{"formula": "Ga6La", "sg": "P4/nbm", "xc": "DFT-PBEsol", "remark": "doubtful", "density of states within about 0.4 eV of the Fermi level [states/eV per atom]": 0.174}
{"formula": "Cs2Al2P2S", "sg": "C2/m", "xc": "SevenNet-l3i5 (machine-learned potential)", "energy of formation [eV/atom]": -0.80}
{"formula": "enargite-type Cu3PSe4", "case": "point defect Hg_{Cu} (site 1 of 2), substitution level 1/12", "xc": "r²SCAN+D3(BJ)", "remark": "doubtful: it includes the strain energy of another functional's geometry", "substitution energy [eV]": 1.06}
{"formula": "Au2InLa3Mg3", "sg": "P31m", "case": "point defect Zn_{Mg}, substitution level 1/9", "xc": "hybrid DFT (HSE06)", "density of states within about 0.4 eV of the Fermi level [states/eV per atom]": 0.617}
{"formula": "CeNi2Si2", "sg": "I4/mmm", "case": "neutral point defect V_{Si}, 25-atom supercell, referenced to the pure elements", "xc": "DFT-PBEsol", "defect formation energy [eV]": 3.30}
{"formula": "Cl2Cu2O5Te2", "sg": "P-4", "lab value": "ordered moment 0.88 μB (single crystal, for Cu, 2 K, single-crystal neutron diffraction with polarimetry)", "xc": "LDA+U", "remark": "not the ground state", "largest spin moment on one atom [μB]": 0.631}
{"formula": "AlMnNiRu(110) surface", "sg": "F-43m", "case": "6.2 Å thick film", "xc": "DFT (r2SCAN)", "work function [eV]": 4.58}
{"formula": "CdCu2SSnTe3", "sg": "Cm", "case": "point defect Bi_{Te} (site 2 of 2), substitution level 1/12", "xc": "hybrid DFT (HSE06)", "remark": "doubtful: a missing or small moment may come from starting with too little spin, or none", "computed widest gap near the Fermi level [eV]": 0.226, "computed gap between filled and empty levels [eV]": 0.000}
{"formula": "Ba4I2SeTe", "sg": "Cmmm", "xc": "DFT (r2SCAN)", "volume [Å³/atom]": 40.9}
{"formula": "Ag4AuIn(100) surface", "sg": "Cmmm", "case": "6.1 Å thick film", "xc": "DFT (r2SCAN)", "work function [eV]": 4.33}
{"formula": "AsCuGeSe(11-20) surface", "sg": "R3m", "case": "3.9 Å thick film", "xc": "DFT-PBEsol", "ionization energy [eV]": 5.21}
{"formula": "Cd5HgMgTe7", "sg": "P1", "xc": "DFT (r2SCAN)", "lattice constant a [Å]": 4.635, "lattice constant b [Å]": 10.34, "lattice constant c [Å]": 11.34}
{"formula": "Cr2W(10-10) surface", "sg": "P6_3/mmc", "case": "4.1 Å thick film", "xc": "HISS", "density of states within about 0.2 eV of the Fermi level [states/eV per atom]": 0.312}
{"formula": "ZnGeO3", "sg": "Pnma", "case": "Ti substituting for Ge, 25% Ti", "xc": "hybrid DFT (HSE06)", "computed widest gap near the Fermi level [eV]": 4.470, "computed gap between filled and empty levels [eV]": 4.470}
{"formula": "CaNi4Sb2", "sg": "P42/mnm", "case": "(100) surface, 3.8 Å film", "xc": "hybrid DFT (HSE06)", "work function [eV]": 4.60}
{"formula": "Al3Cu2NiY3(10-10) surface", "sg": "P-62m", "case": "18.0 Å thick film", "xc": "DFT (LDA)", "remark": "doubtful: it includes the strain energy of another functional's geometry", "surface energy [J/m2]": 1.78}
{"formula": "BaP2Pt2", "sg": "I4/mmm", "case": "neutral point defect V_{Ba}, 25-atom supercell, referenced to the pure elements", "xc": "DFT-PBEsol", "defect formation energy [eV]": 4.03}
{"formula": "Sc3GeTe2", "sg": "C2/c", "case": "Sb substituting for Ge, 1 in 6", "xc": "DFT-PBEsol", "density of states within about 0.4 eV of the Fermi level [states/eV per atom]": 0.424}
{"formula": "Al3NiTi12", "sg": "P4/mmm", "case": "neutral point defect V_{Ti} (site 4 of 5), cell size N_atoms = 32", "xc": "hybrid DFT (HSE06)", "density of states within about 0.4 eV of the Fermi level [states/eV per atom]": 0.862}
{"formula": "Ca2Ni", "sg": "Cmcm", "case": "(001) surface, 9.9 Å film", "xc": "DFT-PBEsol", "density of states within about 0.2 eV of the Fermi level [states/eV per atom]": 0.749}
{"formula": "C4Ta3Zr5", "sg": "Cm", "xc": "MS-PBEl", "remark": "doubtful: the cell and its end members may not have kept one structure", "energy of mixing from Ta2C and Zr2C in the P-3m1 structure [meV/atom]": 44.12}
{"formula": "Co3Ti5", "sg": "P6_3/mcm", "xc": "vdW-DF-C09", "density of states within about 0.4 eV of the Fermi level [states/eV per atom]": 1.164}
{"formula": "N3YZr2(001) surface", "sg": "I4/mmm", "case": "13.9 Å thick film", "xc": "optB86b-vdW", "remark": "doubtful: it includes the strain energy of another functional's geometry", "surface energy [J/m2]": 1.89}
{"formula": "GaNiY(010) surface", "sg": "Pnma", "case": "6.4 Å thick film", "xc": "HSE12", "work function [eV]": 3.92}
{"formula": "In3Ga2PSb4", "sg": "Imm2", "case": "(100) surface, 4.4 Å film", "xc": "DFT (r2SCAN)", "ionization energy [eV]": 4.89}
{"formula": "AlSnO3", "sg": "P-31m", "xc": "MACE-MPA-0+D3(BJ) (machine-learned potential)", "lowest optical phonon at the zone centre (negative if imaginary) [cm⁻¹]": -77.79}
{"formula": "Pb6STe5", "sg": "P-1", "case": "Sb substituting for Pb (next to 1 S and 5 Te), 1 in 12", "xc": "DFT-PBEsol", "remark": "doubtful", "substitution energy [eV]": 1.08}
{"formula": "AuIn6Sr2", "sg": "P-3", "case": "neutral point defect V_{In}, cell size N_atoms = 27", "xc": "DFT (r2SCAN)", "mean outward shift of the defect site's first shell of neighbours [Å]": 0.031, "largest shift of a host atom [Å]": 0.444}
{"formula": "Mo3NbS3Se5", "sg": "Cm", "case": "point defect Cl_{S} (next to 2 Mo and 1 Nb), substitution level 1/6", "xc": "GFN1-xTB (tight binding)", "density of states within about 0.4 eV of the Fermi level [states/eV per atom]": 0.322}
{"formula": "Hf2IrSi2", "sg": "P4/mbm", "xc": "PET-MAD-S 1.6 (machine-learned potential)", "energy of formation [eV/atom]": -1.03}
{"formula": "AuNb2V(110) surface", "sg": "P4/mmm", "case": "11.4 Å thick film", "xc": "r²SCAN+SOC", "surface energy [J/m2]": 1.97}
{"formula": "At2Cl2Cs2Sn", "sg": "I4/mmm", "xc": "hybrid DFT (HSE06)", "lattice constant a [Å]": 5.677, "lattice constant c [Å]": 19.64}